Simulation summary

We ran DFT-r2SCAN on KPt2Ge2 (I4/mmm) and found that its volume per atom is 22.6 A^3/atom.
We ran DFT-r2SCAN on MnBO3 (C2/c) and found that its volume per atom is 9.1 A^3/atom.
When Y2In2Se (R-3m) is calculated with DFT-r2SCAN, the volume per atom is 28.0 A^3/atom.
When Cs2Zn3S4 (Ibam) is calculated with DFT-r2SCAN, the volume per atom is 25.7 A^3/atom.
When NbV3O8 (Amm2) is calculated with r2SCAN+U, the volume per atom is 10.5 A^3/atom.
We ran DFT-r2SCAN on Mg2Ga (P-62c) and found that its volume per atom is 19.7 A^3/atom. When it is measured, the volume is 20.15 Å³/atom (diffraction).
We ran r2SCANh on Mg4TeSe2S (P-4m2) and found that its volume per atom is 26.9 A^3/atom.
We ran r2SCAN+rVV10 on Pa2Os (I4/mcm) and found that its volume per atom is 21.7 A^3/atom.
When Sc2O3 (R-3c) is calculated with DFT-r2SCAN, the volume per atom is 11.7 A^3/atom. In experiments on Sc2O3 (Ia-3), the volume is 11.80 Å³/atom (diffraction).
When AgCd2GaS4 (I-42m) is calculated with DFT-HSE06, the volume per atom is 23.6 A^3/atom. When AgCd2GaS4 (Pmn21) is measured, the volume is 23.30 Å³/atom (293 K, diffraction).
We ran DFT-r2SCAN on KSbP2S6 (P2_1) and found that its volume per atom is 25.7 A^3/atom. Experiment gives it a volume of 24.63 Å³/atom (293 K, diffraction).
When Ga4SnSb2Se (I-42m) is calculated with DFT-HSE06, the volume per atom is 28.0 A^3/atom.
When YInSe3 (R3m) is calculated with r2SCAN+rVV10, the volume per atom is 28.7 A^3/atom.
When Cu3In2GaS6 (C2) is calculated with DFT-HSE06, the volume per atom is 20.6 A^3/atom.
When Cu2MgGeSe4 (I-42m) is calculated with DFT-r2SCAN, the volume per atom is 22.6 A^3/atom.
We ran DFT-r2SCAN on La4Pd5Cu2 (P2/m) and found that its volume per atom is 22.2 A^3/atom.
We ran r2SCAN0 on Cs2LiGa3F12 (R-3m) and found that its volume per atom is 14.6 A^3/atom.
When cubic perovskite RbNiF3 is calculated with r2SCAN+U, the volume per atom is 13.6 A^3/atom. In the lab, RbNiF3 (P63/mmc) shows a volume of 14.09 Å³/atom (diffraction).
We ran DFT-HSE06 on SrMg3SiN4 (I4_1/a) and found that its volume per atom is 12.4 A^3/atom. As measured, it has a volume of 12.40 Å³/atom (293 K, diffraction).
When AgCuCdSiTe4 (I-4) is calculated with DFT-HSE06, the volume per atom is 29.9 A^3/atom.
When coesite (SiO2) is calculated with DFT-r2SCAN, the volume per atom is 11.5 A^3/atom. As measured, it has a volume of 11.45 Å³/atom (diffraction).
When Bi2Te (P-3m1) is calculated with HSE06+D3, the volume per atom is 32.6 A^3/atom.
When ScMnGe (P-62m) is calculated with r2SCAN+rVV10, the volume per atom is 17.1 A^3/atom.
We ran DFT-r2SCAN on PaIn (P4/mmm) and found that its volume per atom is 24.9 A^3/atom.
When Sr2Bi2O2S3 (C2/m) is calculated with r2SCAN+rVV10, the volume per atom is 22.4 A^3/atom.
When Pd8In2Te (P4/mmm) is calculated with DFT-r2SCAN, the volume per atom is 16.9 A^3/atom.
We ran DFT-r2SCAN on Ba2Mg6Pb3 (P-62m) and found that its volume per atom is 30.4 A^3/atom.
When La2MgNiO6 (C2/m) is calculated with r2SCAN+U+rVV10, the volume per atom is 11.3 A^3/atom.
When Sc6C3Se2 (C2/m) is calculated with DFT (LDA), the volume per atom is 16.3 A^3/atom.
We ran DFT-r2SCAN on Sc4Cd3Zn (P4/mmm) and found that its volume per atom is 21.0 A^3/atom.
When Y3Ti2N4 (P-3m1) is calculated with rev-vdW-DF2, the volume per atom is 13.7 A^3/atom.
We ran DFT-PBEsol on Ta2Ru (I4/mmm) and found that its volume per atom is 16.2 A^3/atom.